Simulation summary

When LaWN3 (R3c) is measured, the smallest direct gap is 2.2 eV (powder). Within hybrid DFT (HSE06), rhombohedral LaWN3 is found to have a calculated lowest direct bandgap of 2.27 eV.